Within rVV10, a nanosheet of trigonal Mg2Al2Se3Te2 (space group #164) (2L) is found to have a hole effective mass (harmonic mean over directions) of 1.805 m0.
Within rMS-RPBEl, monoclinic SrCaU2O8 (space group #10) (remark: doubtful) is found to have a hole effective mass (harmonic mean over directions) of 3.292 m0.
rhombohedral K2MnGeF6 (space group #148) was studied in PBEsol+U, where its hole effective mass (harmonic mean over directions) equals 0.751 m0 and its largest local magnetic moment (spin contribution) equals 4.630 Bohr magnetons.
Within GLLB-SC, a nanosheet of monoclinic Ga2TeS (space group #12) (layer number N = 1) is found to have a hole effective mass (harmonic mean over directions) of 0.222 m0.
Al2S2Te (space group I41md) was studied in DFT-r2SCAN, where its hole effective mass (harmonic mean over directions) equals 1.756 m0, its Hill shear modulus equals 23.17 GPa, its E_VRH equals 55.85 GPa, its second-order elastic constant C11 equals 70.37 GPa, its second-order elastic constant C12 equals 10.24 GPa and its second-order elastic constant C13 equals 16.51 GPa.
Within r2SCAN+D3(BJ), monoclinic Zr2Sn2S7Se (space group #6) (remark: doubtful: the gap is so narrow that the bands may be inverted) is found to have a hole effective mass (harmonic mean over directions) of 0.860 m0.
BaPbMgN6Ge6O6 (space group R3) was studied in DFT-PBEsol, where its hole effective mass (harmonic mean over directions) equals 2.316 m0 and its formation energy referenced to the R-3 phases of Ba2MgN6Ge6O6 and Pb2MgN6Ge6O6 equals 2.647 meV/atom.
tetragonal yttrium fluoroselenide (YSeF) (space group #129) was studied in EV93, where its hole effective mass (harmonic mean over directions) equals 0.468 m0.
Within DFT (LDA), SrCaY4O8 (space group Amm2) (remark: doubtful) is found to have a hole effective mass (harmonic mean over directions) of 1.335 m0.
A nanosheet of trigonal GeGaSbSe (space group #156) (layer number N = 1) was studied in MS1, where its hole effective mass (harmonic mean over directions) equals 0.128 m0.
orthorhombic RbNa2H3 (space group #71) was studied in DFT-PBEsol (remark: doubtful), where its hole effective mass (harmonic mean over directions) equals 1.656 m0.
monoclinic AuGaGeSe4 (space group #5) was studied in DFT-PBEsol, where its hole effective mass (harmonic mean over directions) equals 0.161 m0.
monoclinic Ba4Si2Te7S (space group #6) was studied in DFT-r2SCAN, where its hole effective mass (harmonic mean over directions) equals 0.967 m0 and its formation energy referenced to the Ama2 phases of Ba2SiS4 and Ba2SiTe4 equals -19.73 meV/atom.
orthorhombic Ba2PbSrO4 (space group #65) was studied in TASK (remark: doubtful), where its hole effective mass (harmonic mean over directions) equals 0.968 m0.
orthorhombic zinc diphosphide (ZnP2) (space group #33) was studied in mBJ (remark: doubtful), where its hole effective mass (harmonic mean over directions) equals 0.511 m0. Experiment gives ZnP2 (P21/c) a hole mass of 4.27 m_e (along a, exciton reflectivity and transmission spectra).
Within DFT-HSE06, trigonal Ba3As2O2Se6 (space group #164) (remark: doubtful) is found to have a hole effective mass (harmonic mean over directions) of 0.688 m0.
A nanosheet of monoclinic RhTeBr (space group #12) (2L) was studied in r2SCAN+D3(BJ)-ATM, where its hole effective mass (harmonic mean over directions) equals 1.641 m0.
triclinic Zn3Cd3SnGe5As12 (space group #1) was studied in r2SCAN+rVV10 (remark: doubtful: the gap is so narrow that the bands may be inverted), where its hole effective mass (harmonic mean over directions) equals 0.048 m0.
Within WC, Cd3HgSe3S (space group Amm2) (remark: doubtful: the gap is so narrow that the bands may be inverted) is found to have a hole effective mass (harmonic mean over directions) of 0.085 m0.
Within DFT-r2SCAN, monoclinic Cs2KNa3I6 (space group #8) is found to have a hole effective mass (harmonic mean over directions) of 1.197 m0 and a formation energy referenced to the P-3m1 phases of CsK2I3 and CsNa2I3 of 6.287 meV/atom.
Within r2SCAN+D3(BJ), triclinic Al2SnSi3O11 (space group #1) (remark: doubtful) is found to have a hole effective mass (harmonic mean over directions) of 3.769 m0.
Within DFT-r2SCAN, NaLi3H4Se4 (space group P2) is found to have a hole effective mass (harmonic mean over directions) of 0.976 m0, a Hill shear modulus of 5.79 GPa, an E_VRH of 15.57 GPa, a maximum zone-centre phonon frequency ω_max of the modelled cell of 2380 cm^-1, a Poisson's ratio (Voigt–Reuss–Hill average) of 0.344 and a polycrystalline P-wave velocity of 3.095 km/s.
Within rev-vdW-DF2, monoclinic sulfur (S) (space group #15) is found to have a hole effective mass (harmonic mean over directions) of 0.404 m0, a Hill shear modulus of 9.56 GPa and an E_VRH of 23.49 GPa. When S (Fddd) is measured, the Young's modulus is 19.5 GPa. When S (orthorhombic, Fddd) is measured, the shear modulus is 5.3 GPa (single crystal, 298 K, isotropic average).
Within DFT (LDA), rhombohedral Cs4BeAsP (space group #160) is found to have a hole effective mass (harmonic mean over directions) of 0.943 m0, a Hill shear modulus of 7.36 GPa, an E_VRH of 19.37 GPa, a maximum zone-centre phonon frequency ω_max of the modelled cell of 840.7 cm^-1, a formation energy referenced to the R-3m phases of Cs4BeP2 and Cs4BeAs2 of 0.430 meV/atom and a Poisson's ratio (Voigt–Reuss–Hill average) of 0.315.
MgAg2SnTe3Se (space group Cm) was studied in DFT-r2SCAN, where its hole effective mass (harmonic mean over directions) equals 0.196 m0 and its formation energy referenced to the I-42m phases of MgAg2SnTe4 and MgAg2SnSe4 equals 6.026 meV/atom.
Within DFT-r2SCAN, orthorhombic CdZn2STe2 (space group #44) is found to have a hole effective mass (harmonic mean over directions) of 0.264 m0.
monoclinic Al5As3PSb (space group #8) was studied in DFT-PBEsol, where its hole effective mass (harmonic mean over directions) equals 0.338 m0, its Hill shear modulus equals 37.89 GPa, its E_VRH equals 96.34 GPa, its maximum zone-centre phonon frequency ω_max of the modelled cell equals 416.9 cm^-1, its formation energy referenced to the Imm2 phases of Al5As4Sb and Al5P4Sb equals 2.071 meV/atom and its Poisson's ratio (Voigt–Reuss–Hill average) equals 0.271.
triclinic ZnCd3Ge4N8 (space group #1) was studied in vdW-DF-C09, where its hole effective mass (harmonic mean over directions) equals 1.248 m0.
Within r2SCAN+D3(BJ), a nanosheet of orthorhombic InGaSe2 (space group #51) (layer number N = 1) is found to have a hole effective mass (harmonic mean over directions) of 3.023 m0.
Within DFT (LDA), BaSr3Sn2O8 (space group Cm) is found to have a hole effective mass (harmonic mean over directions) of 5.259 m0.
rhombohedral Ba2PI (space group #166) was studied in DFT-PBEsol, where its hole effective mass (harmonic mean over directions) equals 1.234 m0, its Hill shear modulus equals 15.34 GPa, its E_VRH equals 39.06 GPa, its second-order elastic constant C11 equals 51.81 GPa and its second-order elastic constant C12 equals 16.71 GPa.
Cs3Ag2I (space group C2/c) was studied in DFT-r2SCAN, where its hole effective mass (harmonic mean over directions) equals 0.948 m0.